DFT results

Crystal  Space group  System  Method  Result  lab value
Co2PtNi9  P4/mmm  -  WC  density of states within about 0.4 eV of the Fermi energy 1.441 states/eV per atom; spin polarization near EF -64.99 %; largest local magnetic moment (spin contribution) 1.832 μB  -
trigonal Ti3Ta3C4Si2  P3m1, No. 156  +1.6% (0001) biaxial strain  r2SCAN  density of states within about 0.4 eV of the Fermi energy 0.355 states/eV per atom; strain energy 7.196 meV per atom; average in-plane stress (tensile positive) 5.622 GPa  -
tetragonal ReMoO6  P4/nmm, No. 129  -4.5% (001) biaxial strain  r²SCAN+SOC  density of states within about 0.4 eV of the Fermi energy 0.152 states/eV per atom  -
C14 Laves phase TiFe2  P6_3/mmc, No. 194  -  PBE  density of states within about 0.4 eV of the Fermi energy 1.121 states/eV per atom; spin polarization near EF -7.30 %; largest local magnetic moment (spin contribution) 1.718 μB  ordered moment 1.4 μB (for Fe, the largest, on the 6h site, at 4 K)